Simulation summary

Within DFT-HSE06, trigonal Mg2HgCdSe4 (P3m1, No. 156) is found to have a unit-cell parameter a of 4.294 Å, a lattice parameter c of 13.92 Å, a calculated density of 5.062 g/cm^3 and a mean nearest-neighbour (NN) spacing of 2.604 Å.

CuC2N3 (Pnma) (-2% biaxial strain in the (001) plane) was studied in DFT-r2SCAN, where its unit-cell parameter a equals 15.05 Å, its b lattice parameter equals 3.409 Å, its lattice parameter c equals 6.243 Å, its calculated density equals 2.687 g/cm^3, its mean nearest-neighbour (NN) spacing equals 1.295 Å and its distance from copper to the closest atom in its first coordination shell equals 1.801 Å.

rhombohedral lanthanum yttriate (LaYO3) (R-3, No. 148) (external pressure of 6 GPa) was studied in DFT-HSE06, where its unit-cell parameter a equals 5.912 Å, its lattice parameter c equals 15.08 Å, its calculated density equals 6.020 g/cm^3, its mean nearest-neighbour (NN) spacing equals 2.243 Å, its distance from oxygen to the closest atom in its first coordination shell equals 2.220 Å and its longest O bond length in the first coordination shell equals 2.490 Å.

Within HSE06+D3, triclinic C16H10ZnN4O2 (P-1, No. 2) is found to have a unit-cell parameter a of 3.878 Å, a b lattice parameter of 8.404 Å, a lattice parameter c of 10.43 Å, a calculated density of 1.786 g/cm^3, a mean nearest-neighbour (NN) spacing of 1.195 Å and a distance from hydrogen to the closest atom in its first coordination shell of 1.081 Å.

BaBiF6 (R-3m) (at 8 GPa) was studied in DFT-r2SCAN, where its unit-cell parameter a equals 7.352 Å, its lattice parameter c equals 7.484 Å, its calculated density equals 6.545 g/cm^3, its mean nearest-neighbour (NN) spacing equals 2.184 Å, its distance from barium to the closest atom in its first coordination shell equals 2.665 Å and its longest Ba bond length in the first coordination shell equals 2.826 Å.

beta-divanadium pentoxide ((001) biaxial strain, ε = +2%) was studied in r2SCAN+D3(BJ), where its unit-cell parameter a equals 6.383 Å, its b lattice parameter equals 3.620 Å, its lattice parameter c equals 6.891 Å, its calculated density equals 3.794 g/cm^3, its mean nearest-neighbour (NN) spacing equals 1.708 Å and its distance from vanadium to the closest atom in its first coordination shell equals 1.576 Å. Experiment gives V2O5 (beta, monoclinic high-pressure polymorph, P21/m) a = 7.114 Å (powder, crystal structure data from earlier work, on the paper's own axes). Experiment gives unstrained V2O5 (Pmmn) a density of 3.4 g/cm³ (given as relative density).

Within DFT-PBEsol, Gd2Ni2In (P4/mbm) is found to have a unit-cell parameter a of 7.332 Å, a lattice parameter c of 3.624 Å, a calculated density of 9.319 g/cm^3 and a mean nearest-neighbour (NN) spacing of 2.697 Å.

Within DFT-r2SCAN, orthorhombic RuRhAl4 (Cmmm, No. 65) is found to have a unit-cell parameter a of 4.451 Å, a b lattice parameter of 8.384 Å, a lattice parameter c of 4.448 Å, a calculated density of 6.240 g/cm^3 and a mean nearest-neighbour (NN) spacing of 2.595 Å.

hexagonal europium (Eu) (P63/mmc, No. 194) was studied in DFT-PBEsol, where its unit-cell parameter a equals 3.800 Å, its lattice parameter c equals 6.093 Å, its calculated density equals 6.622 g/cm^3 and its mean nearest-neighbour (NN) spacing equals 3.754 Å. Experimentally, Eu (Im-3m) has a density of 5.3 g/cm³ (293 K).

orthorhombic HfNb2Pd15Si3 (Cmmm, No. 65) (uniaxial [010] strain of +0.8%) was studied in DFT-r2SCAN, where its unit-cell parameter a equals 5.580 Å, its b lattice parameter equals 16.95 Å, its lattice parameter c equals 6.846 Å, its calculated density equals 10.49 g/cm^3, its mean nearest-neighbour (NN) spacing equals 2.549 Å and its distance from silicon to the closest atom in its first coordination shell equals 2.450 Å.

Sc3CoIn (P63/mmc) (-1.6% uniaxial strain along [1-100]) was studied in DFT-r2SCAN, where its unit-cell parameter a equals 6.826 Å, its lattice parameter c equals 5.112 Å, its calculated density equals 4.914 g/cm^3, its mean nearest-neighbour (NN) spacing equals 2.599 Å, its distance from cobalt to the closest atom in its first coordination shell equals 2.443 Å and its longest Co bond length in the first coordination shell equals 2.556 Å.

orthorhombic CdZn3Se2Te2 (Pmm2, No. 25) was studied in DFT-PBEsol, where its unit-cell parameter a equals 4.205 Å, its b lattice parameter equals 4.228 Å, its lattice parameter c equals 11.93 Å, its calculated density equals 5.652 g/cm^3 and its mean nearest-neighbour (NN) spacing equals 2.547 Å.

orthorhombic Ag5Si (Amm2, No. 38) was studied in DFT-r2SCAN, where its unit-cell parameter a equals 4.684 Å, its b lattice parameter equals 2.864 Å, its lattice parameter c equals 15.13 Å, its calculated density equals 9.286 g/cm^3 and its mean nearest-neighbour (NN) spacing equals 2.853 Å.

Within DFT-r2SCAN, Ca3ScAu4 (P4/mmm) (-1.5% biaxial strain in the (001) plane) is found to have a unit-cell parameter a of 3.473 Å, a lattice parameter c of 14.65 Å, a calculated density of 8.957 g/cm^3, a mean nearest-neighbour (NN) spacing of 3.019 Å, a distance from gold to the closest atom in its first coordination shell of 2.892 Å and a longest Au bond length in the first coordination shell of 3.183 Å.

orthorhombic BaScCuSe3 (Cmcm, No. 63) (uniaxial [100] strain of -3%) was studied in DFT-r2SCAN, where its unit-cell parameter a equals 3.943 Å, its b lattice parameter equals 14.10 Å, its lattice parameter c equals 10.28 Å, its calculated density equals 5.609 g/cm^3, its mean nearest-neighbour (NN) spacing equals 2.609 Å and its distance from scandium to the closest atom in its first coordination shell equals 2.730 Å.

Fe3Co5Pd2 (P3m1) was studied in DFT-r2SCAN, where its unit-cell parameter a equals 2.607 Å, its lattice parameter c equals 20.65 Å, its calculated density equals 9.218 g/cm^3 and its mean nearest-neighbour (NN) spacing equals 2.510 Å.

Within DFT-r2SCAN, tetragonal Sc2ZrPd (P4/mmm, No. 123) ((001) biaxial strain, ε = +1%) is found to have a unit-cell parameter a of 3.354 Å, a lattice parameter c of 7.460 Å, a calculated density of 5.691 g/cm^3, a mean nearest-neighbour (NN) spacing of 2.940 Å, a distance from zirconium to the closest atom in its first coordination shell of 3.195 Å and a longest Zr bond length in the first coordination shell of 3.354 Å.

Within DFT-PBEsol, tetragonal Ir12Co2Ni (I4/m, No. 87) ((001) biaxial strain, ε = -0.8%) is found to have a unit-cell parameter a of 5.917 Å, a lattice parameter c of 11.39 Å, a calculated density of 20.68 g/cm^3, a mean nearest-neighbour (NN) spacing of 2.634 Å, a distance from iridium to the closest atom in its first coordination shell of 2.632 Å and a longest Ir bond length in the first coordination shell of 2.689 Å.

triclinic C12H10Cl2ZnN2O4 (P-1, No. 2) was studied in HSE06+D3, where its unit-cell parameter a equals 3.609 Å, its b lattice parameter equals 6.588 Å, its lattice parameter c equals 14.02 Å, its calculated density equals 1.951 g/cm^3, its mean nearest-neighbour (NN) spacing equals 1.253 Å and its distance from oxygen to the closest atom in its first coordination shell equals 1.015 Å.

Within r2SCAN+D3(BJ), monoclinic Sb2PTe3 (Cm, No. 8) (uniaxial [001] strain of -0.5%) is found to have a unit-cell parameter a of 49.18 Å, a b lattice parameter of 4.142 Å, a lattice parameter c of 7.165 Å, a calculated density of 6.036 g/cm^3, a mean nearest-neighbour (NN) spacing of 2.773 Å and a distance from phosphorus to the closest atom in its first coordination shell of 2.533 Å.

Zr8V (I4/mmm) (-3% biaxial strain in the (001) plane) was studied in DFT-r2SCAN, where its unit-cell parameter a equals 10.78 Å, its lattice parameter c equals 3.391 Å, its calculated density equals 6.581 g/cm^3, its mean nearest-neighbour (NN) spacing equals 2.958 Å, its distance from zirconium to the closest atom in its first coordination shell equals 2.884 Å and its longest Zr bond length in the first coordination shell equals 3.407 Å.

tetragonal Zr2WSi2 (P4/mbm, No. 127) was studied in DFT-r2SCAN, where its unit-cell parameter a equals 6.698 Å, its lattice parameter c equals 3.795 Å, its calculated density equals 8.240 g/cm^3 and its mean nearest-neighbour (NN) spacing equals 2.562 Å.

CuGaSi2O6 (R3) (+2% biaxial strain in the (0001) plane) was studied in DFT-HSE06, where its unit-cell parameter a equals 4.840 Å, its lattice parameter c equals 13.49 Å, its calculated density equals 5.195 g/cm^3, its mean nearest-neighbour (NN) spacing equals 1.824 Å, its distance from gallium to the closest atom in its first coordination shell equals 1.946 Å and its longest Ga bond length in the first coordination shell equals 2.159 Å.

Within DFT-r2SCAN, monoclinic Zr2Ti2S7Se (Cm, No. 8) (external pressure of 4 GPa) is found to have a unit-cell parameter a of 12.02 Å, a b lattice parameter of 7.250 Å, a lattice parameter c of 6.878 Å, a calculated density of 3.905 g/cm^3, a mean nearest-neighbour (NN) spacing of 2.446 Å and an average nearest-neighbor distance at the 6-coordinate Ti site of 2.436 Å.